| Compound | Symmetry | System | Theory | Remark | Result | measured |
|---|---|---|---|---|---|---|
| ScN | P4_2/mnm | - | DFT (LDA) | - | V/N 14.0 A^3/atom | ScN (Fm-3m): volume 10.94 Å³/atom (diffraction) |
| Ba2YAg5S6 | C2/m | -0.5% biaxial strain in the (010) plane | PET-MAD-S 1.6 (machine-learned potential) | - | strain energy 0.356 meV/atom; ⟨σ_∥⟩ (tension positive) -0.499 GPa | - |
| Lu3Ni2Au | P4/mmm | - | DFT (r2SCAN) | without LO-TO splitting | maximum zone-center phonon frequency (no LO-TO splitting) 146 1/cm | - |
| CsBe4As3 | P4/mmm | - | DFT (r2SCAN) | - | V/N 18.9 A^3/atom | - |
| ordered Sn0.75Ge0.25O2 | P-4m2 | -2% biaxial strain in the (110) plane | DFT-PBEsol | - | V/N 12.7 A^3/atom | - |
| NaZn2GaO4 | I-42m | - | DFT (r2SCAN) | - | V/N 12.2 A^3/atom | - |
| CaN2Cl2 | C2/m | +2.4% biaxial strain in the (001) plane, other dimensions held | HSE06+D3 | without LO-TO splitting | maximum zone-center phonon frequency (no LO-TO splitting) 2552 1/cm | - |
| Ag2SiS3 | Cmc2_1 | - | DFT-PBEsol | - | aggregate shear-wave velocity V_S 1.956 km s⁻¹; Debye temperature (elastic) 240.0 K | - |
| KAgCdS2 | P2/c | - | AM05 | - | effective mass of electrons 0.47 mₑ | - |
| Mo2Ru3Ni | P-6m2 | - | DFT-PBEsol | - | single-crystal elastic constant C13 185.8 GPa; single-crystal elastic constant C33 501.2 GPa; single-crystal elastic constant C44 110.7 GPa; largest local magnetic moment (spin contribution) 0.232 Bohr magnetons; isotropic Poisson ratio (VRH) 0.319; polycrystalline longitudinal elastic wave velocity v_l 6.264 km s⁻¹ | - |
| BeSO4 | I-4 | - | DFT-PBEsol | - | V/N 11.8 A^3/atom | volume 11.59 Å³/atom (diffraction) |
| NaBiZr2O6 | Imm2 | - | DFT-PBEsol | - | V/N 13.3 A^3/atom | - |